As measured, Cu2CdSnSe4 (I-42m) has a band gap of 0.89 eV. kesterite Cu2CdSnSe4 (space group I-4) was studied in GAM, where its computed band gap equals 0.00 eV.

C42F28 (space group P-1) was studied in SevenNet-0+D3(BJ) (machine-learned potential) (remark: doubtful: it relaxed to a cell whose proportions differ from the given one's by over 8%), where its bulk modulus equals 9 GPa.

Within GFN1-xTB (tight binding), Pb2Se3 (space group R-3c) is found to have a volume of 27.5 Å³/atom.

ordered Hf0.5Zr0.5V3Ge2 (space group Amm2) ((001) biaxial strain, ε = -1.2%) was studied in r²SCAN, where its lattice constant a equals 5.062 Å, its lattice constant b equals 5.057 Å, its lattice constant c equals 14.18 Å, its density equals 7.922 g/cm³, its mean distance to the nearest neighbour equals 2.572 Å and its shortest distance from V to its first shell of neighbours equals 2.524 Å.

Within HISS, Co5Al7 (space group Amm2) ([100], [010] shear strain component = +1.5%) (remark: doubtful: the cells may be in different spin or electronic states, so their differences needn't come from the stated change) is found to have a net moment of 0.50 μB/atom.

Within HSE, ordered Ge0.375Sn0.375Si0.25 (space group Cm) (under biaxial strain of +1.5% in the (001) plane, other dimensions fixed) is found to have a mean distance to the nearest neighbour of 2.503 Å, a shortest distance from Si to its first shell of neighbours of 2.400 Å and a longest distance from Si to its first shell of neighbours of 2.650 Å.

Mg4ZrTaFe2Rh8 (space group I4/mmm) was studied in GGA-PBEsol (remark: doubtful: the average over energy may be far from the value at the Fermi level itself, and can even change the other way), where its density of states within about 0.4 eV of the Fermi level equals 0.474 states/eV per atom and its spin polarisation near the Fermi level equals -43.49 %.

Within LAK, InMn2Rh3 (space group P4/mmm) (+0.8% [001] uniaxial strain) is found to have a density of states within about 0.2 eV of the Fermi level of 0.620 states/eV per atom, a spin polarisation near the Fermi level of 39.24 %, a largest spin moment on one atom of 3.999 μB, an energy relative to the unstrained cell of 0.466 meV/atom and a uniaxial stress, positive in tension of 1.287 GPa.